Computed values

monoclinic C$_{10}$H$_{6}$B$_{2}$F$_{4}$N$_{4}$ (#12) by rVV10 → volume per atom 10.3 Å3/atom; vs observed: volume = 11.02 Å³/atom (295 K, diffraction)
tetragonal ZrMnGe (zirconium manganese germanide) (#139), uniaxial strain ε = +2.25% along [001] by SevenNet-l3i5 (machine-learned potential) → volume per atom 16.7 Å3/atom
triclinic C$_{4}$H$_{12}$F$_{4}$O$_{2}$Te$_{2}$Sn$_{2}$ (#2) by rVV10 → volume per atom 12.5 Å3/atom
rhombohedral YCr$_{2}$AlO$_{6}$ (yttrium chromium aluminum oxide) (#146), ordering with R3 symmetry, 100% of pairs unlike by PET-OMat-S+D3(BJ) (machine-learned potential) → volume per atom 10.6 Å3/atom
triclinic HfTiZr$_{2}$O$_{2}$ (hafnium titanium zirconium oxide) (#1), under 6 GPa by MACE-MPA-0 (machine-learned potential) → volume per atom 14.6 Å3/atom
orthorhombic ordered PbSe$_{0.75}$Te$_{0.25}$ (#47) by GGA-PBEsol → volume per atom 29.7 Å3/atom
orthorhombic Hf$_{3}$InO (hafnium indium oxide) (#63), under biaxial strain of +1.5% in the (001) plane by MACE-MPA-0 (machine-learned potential) → volume per atom 17.9 Å3/atom
Mn2FeGaN (P4/mmm) by PET-OMat-S (machine-learned potential) (remark: doubtful: it relaxed to a cell whose proportions differ from the given one's by over 8%) → volume per atom 10.8 Å3/atom
trigonal Ta$_{3}$Co$_{7}$FeAl intermetallic (#156) by r2SCAN meta-GGA → volume per atom 12.8 Å3/atom
K4HgP2 (R-3m) by r2SCAN meta-GGA → volume per atom 35.8 Å3/atom; vs observed: volume = 35.78 Å³/atom (diffraction)
tetragonal MgSnS$_{2}$ (magnesium tin sulfide) (#129) by SOGGA → volume per atom 20.8 Å3/atom
In2BiSe (Fd-3m) by r2SCAN meta-GGA → volume per atom 27.9 Å3/atom